crystal, symmetry, case, theory, remark, result, experiment
Ta4NbC5, #166, [0001] axis strained uniaxially by -2%, TPSS, -, mean density of states in a window of roughly ±0.2 eV centred on E_F 0.350 states/eV per atom, -
cubic CsPbF3, #221, "(001) plane strained biaxially by +1.5%, remaining dimensions unchanged", rSCAN, -, calculated smallest direct gap 3.440 eV, -
Si2C, #156, 6 GPa, DFT-PBE, -, mean density of states in a window of roughly ±0.4 eV centred on E_F 0.150 states/eV per atom, -
SnGeSi6, R3m, at 1 GPa, PET-MAD-S 1.6 (machine-learned potential), -, V/N 21.8 A^3/atom, -
PdNi, #187, ε_biax = +0.75% in the (10-10) plane, MEAM (force field), -, E(ε) − E(0) 1.306 meV/atom; average in-plane stress (σ_xx + σ_yy)/2 (tensile > 0) 2.084 GPa, -
KInP2S7, #5, ε_biax = -2.25% in the (001) plane, DFT-PBEsol, -, reciprocal of the direction-averaged inverse hole effective mass 0.751 m_e; E(ε) − E(0) 3.450 meV/atom; average in-plane stress (σ_xx + σ_yy)/2 (tensile > 0) -1.316 GPa, -
InVP2Br2, #187, [1-100] axis strained uniaxially by -3%, PBE+D3(BJ), -, V/N 22.5 A^3/atom, -
NbSe2, -, "freestanding sheet, biaxially strained in plane by +0.75%", GFN1-xTB (tight binding), without LO-TO splitting, highest-frequency Γ mode without LO–TO splitting 259 cm-1, -
PbCdS2, I4/mcm, at 3 GPa, DFT-PBE, -, V/N 22.0 A^3/atom, -
IrRhAl, #47, -, DFT-PBEsol, doubtful, mean density of states in a window of roughly ±0.2 eV centred on E_F 1.030 states/eV per atom, -
Ga7Te10, #155, ε_biax = -2% in the (0001) plane, DFT-PBE, -, unit cell dimension a 14.42 Å; cell parameter along the c axis 18.29 Å; ρ 5.337 g cm⁻³; avg. NN distance r_NN 2.628 Å; distance from tellurium to the closest atom in its first coordination shell 2.590 Å; longest Te bond length in the first coordination shell 2.708 Å, "unstrained Ga7Te10 (R32): a = 14.323, c = 17.855 Å (diffraction)"
CuCoNi2Al4, #47, [010] axis strained uniaxially by +2%, DFT-PBEsol, -, mean density of states in a window of roughly ±0.2 eV centred on E_F 0.458 states/eV per atom; E(ε) − E(0) 1.537 meV/atom; stress along the uniaxial loading direction (positive for tension) 2.028 GPa, -